MACE-MPA-0+D3(BJ) (machine-learned potential) run on Na3As-type trilithium phosphide, +1% biaxial strain in the (11-20) plane (remark: without LO-TO splitting) finished: maximum zone-center phonon frequency (no LO-TO splitting) = 492 cm⁻¹
DFT-LDA run on Cd₄Pb₂S₃Se₃ (space group P3m1) finished: average volume per atom = 28.6 Å³ per atom
DFT (PBE) run on SnSi₂O₆ (space group C2), +5.4% shear strain between [001] and [010] finished: calculated direct gap Eg,dir = 3.560 eV
HSE06 hybrid DFT run on CdZnSeO (space group I2₁2₁2₁) (remark: doubtful: the step to a band edge, which was taken from another method's bands, may not hold here) finished: calculated direct gap Eg,dir = 1.260 eV
SevenNet-0 (machine-learned potential) run on β-manganese monoboride, +4.5% biaxial strain in the (001) plane, other dimensions held finished: E_strain = 43.90 meV atom⁻¹, average in-plane stress (tensile positive) = 18.19 GPa
PET-OMat-S (machine-learned potential) run on ZrTiSi₂ (space group Pmc2₁) finished: average volume per atom = 16.4 Å³ per atom
PBE+D3(BJ) run on O1-nickel(IV) oxide (space group P3̄m1), +1.5% biaxial strain in the (0001) plane, other dimensions held (remark: doubtful) finished: average high-frequency dielectric constant = 13.55
DFT-LDA run on HfGeTe₄ (space group Cmc2₁) finished: heat of formation = -0.46 eV atom⁻¹
DFT (PBE) run on GaScAl₂O₆ (space group R3) finished: cell parameter a = 5.032 Å, c-axis length = 13.50 Å, theoretical density = 4.452 g/cc, avg. NN distance rNN = 1.928 Å, smallest first-neighbour distance of oxygen = 1.896 Å, distance from O to its farthest first-shell neighbor = 2.200 Å
GW (G0W0 from PBE) run on SnGeO₄ (space group I4̄m2) finished: calculated direct gap Eg,dir = 3.227 eV
PET-OMat-S+D3(BJ) (machine-learned potential) run on Cd₅S₃SeTe (space group Imm2) finished: compression modulus = 52 GPa
PBEsol0 run on NaBr2F (space group P4/mmm), at 1 GPa finished: calculated E_gap = 2.09 eV
DFT (PBEsol) run on Cu₄NH (space group P4̄3m), +1.2% biaxial strain in the (001) plane finished: E_strain = 0.374 meV atom⁻¹, average in-plane stress (tensile positive) = 0.595 GPa
r²SCAN+rVV10 run on Ba₂SrCaTi₄O₁₂ (space group I4/mmm), +2% biaxial strain in the (110) plane finished: calculated direct gap Eg,dir = 2.165 eV
PBE+D3(BJ)-ATM run on zinc-blende gallium mononitride, +1.2% biaxial strain in the (001) plane finished: average volume per atom = 11.7 Å³ per atom; vs observed: unstrained GaN (P63mc): volume 11.52 Å³/atom (diffraction)
rev-vdW-DF2 run on Sn₂SSe (space group Amm2) finished: calculated E_gap = 0.31 eV